First-principles data

The (110) surface of Hf4CuZn3 (space group P4/mmm) (11.4 Å film) was studied in r2SCAN+D3(BJ), where its E<sub>surf</sub> equals 2.23 J/m^2.
a (100)-oriented AcZnAsO surface (space group P4/nmm) (thickness t = 6.2 Å) was studied in DFT (r2SCAN), where its E<sub>vac</sub> − E<sub>CBM</sub> equals 2.72 eV.
Within rVV10, Ir substituting for Ti in 1T-TiS2 (space group P-3m1) (1 in 9) is found to have an energy of substitution of 3.39 eV.
the Mg-In-Ga compound Mg<sub>5</sub>In<sub>6</sub>Ga (space group Immm) was studied in hybrid DFT (HSE06), where its near-Fermi-level density of states (DOS, window half-width ≈ 0.4 eV) equals 0.347 states/eV per atom.
Within hybrid DFT (HSE06), a (110)-oriented surface of Co-Cu-Ga compound Co<sub>5</sub>CuGa<sub>4</sub> (space group P4/mmm) (thickness t = 4.0 Å) (remark: doubtful: it includes the strain energy of another functional's geometry) is found to have an E<sub>surf</sub> of 0.77 J/m^2.
The (010) surface of Sc3NiCu2 (space group Cmmm) (6.7 Å film) was studied in mBEEF (remark: doubtful: it includes the strain energy of another functional's geometry), where its E<sub>surf</sub> equals 1.36 J/m^2.
Within DFT (PBEsol), a (110)-oriented surface of Ta-Rh-Al compound TaRhAl<sub>2</sub> (space group P4/mmm) (thickness t = 12.4 Å) (remark: doubtful) is found to have a near-Fermi-level density of states (DOS, window half-width ≈ 0.2 eV) of 0.486 states/eV per atom.
Within DFT (PBEsol), a (10-10)-oriented surface of indium nickel fluoride (InNiF<sub>6</sub>) (space group R-3) (thickness t = 4.4 Å) is found to have a magnetization M of 0.29 μB/atom.
Within hybrid DFT (HSE06), a (110) film of Zr2FeIn (about 9 Å thick (on the ordered crystal's own axes), with Sn for the outermost In) is found to have a near-Fermi-level density of states (DOS, window half-width ≈ 0.2 eV) of 0.522 states/eV per atom.
A (110)-oriented surface of rhodium zinc antimonide (RhZnSb) (space group F-43m) (thickness t = 8.6 Å) was studied in r2SCAN+D3(BJ), where its E<sub>surf</sub> equals 1.30 J/m^2.
Within r2SCAN+rVV10, the (110) surface of VNiGe (space group Pnma) (7.7 Å film) is found to have an E<sub>surf</sub> of 2.46 J/m^2.
niobium vanadium oxide (Nb<sub>3</sub>VO<sub>10</sub>) (space group P1) was studied in mBEEF (remark: doubtful: it includes the strain energy of another functional's geometry), where its E<sub>form</sub> equals -2.81 eV atom⁻¹.
barium rhodium antimonide (Ba<sub>6</sub>RhSb<sub>2</sub>) (space group P31m) was studied in hybrid DFT (HSE06), where its near-Fermi-level density of states (DOS, window half-width ≈ 0.4 eV) equals 0.697 states/eV per atom.
Within DFT (PBEsol), titanium orthosilicate (TiSiO<sub>4</sub>) (space group P-42<sub>1</sub>m) (remark: without LO-TO splitting) is found to have a top zone-centre optical mode of 857 cm^-1.
Within DFT (r2SCAN), a (100)-oriented tetragonal double perovskite barium yttrium tantalate surface (thickness t = 8.9 Å) is found to have a calculated E<sub>g</sub> of 3.91 eV. When bulk Ba2YTaO6 (Fm-3m) is measured, the band gap is 4.6 eV (powder, diffuse reflectance).
A neutral indium-on-magnesium antisite (In<sub>Mg</sub>) (site 3 of 5) in Mg-In-Ga compound Mg<sub>12</sub>In<sub>3</sub>Ga (space group P4/mmm) (32-atom host supercell, chemical potentials taken from the elemental phases) was studied in hybrid DFT (HSE06) (remark: doubtful: it includes the strain energy of another functional's geometry), where its energy of formation equals -0.04 eV.
The (001) surface of MnCoGe (space group Pnma) (3.5 Å film) was studied in DFT (PBEsol), where its ⟨d<sub>NN</sub>⟩ equals 2.369 angstrom, its height difference between the highest and lowest nuclei in the film equals 2.497 angstrom and its shortest interatomic contact equals 2.303 angstrom.
A (100) film of BeTl<sub>2</sub>SiTe<sub>4</sub> (approximately 8 Å thick, indexed in the unit cell of the ordered structure) was studied in HISS, where its calculated E<sub>g</sub> (direct) equals 1.296 eV.
Within DFT (r2SCAN), substitutional palladium on the molybdenum site (Pd<sub>Mo</sub>) in A15 Mo<sub>3</sub>Pt (2.08% Pd doping) is found to have a unit-cell edge length a of 4.985 angstrom, an average of the 14 shortest interatomic distances from the doping site of 2.892 angstrom and a relative change in volume per atom of 0.069 %.
A neutral Se-on-Pb antisite (site 1 of 2) in MgPb4Se5 (space group C2/m) (30-atom cell, from the pure elements) was studied in r2SCAN-L (remark: doubtful: it includes the strain energy of another functional's geometry), where its energy of formation equals 2.46 eV.
Substitutional cadmium on the magnesium site (Cd<sub>Mg</sub>) (20-fold site) in Mg-Ni compound MgNi<sub>3</sub> (space group C2/m) (1 of 9 replaced) was studied in DFT (r2SCAN), where its unit-cell edge length a equals 8.195 angstrom, its cell parameter along the b axis equals 4.733 angstrom, its unit-cell parameter c equals 8.271 angstrom, its average of the 20 shortest interatomic distances from the doping site equals 3.003 angstrom and its relative change in volume per atom equals 0.232 %.
Substitutional copper on the mercury site (Cu<sub>Hg</sub>) in cinnabar-type mercury selenide (1 of 12 replaced) was studied in MACE-MPA-0 (machine-learned potential), where its energy of substitution equals 0.43 eV.
the Ti-Ir compound Ti<sub>4</sub>Ir<sub>3</sub> (space group P-1) was studied in DFT (PBEsol), where its E<sub>form</sub> equals -0.79 eV atom⁻¹.
A (010)-oriented surface of iron hafnium silicide (Fe<sub>2</sub>HfSi<sub>2</sub>) (space group Pbcm) (thickness t = 6.9 Å) was studied in DFT (PBEsol) (remark: doubtful), where its workfunction equals 4.23 eV.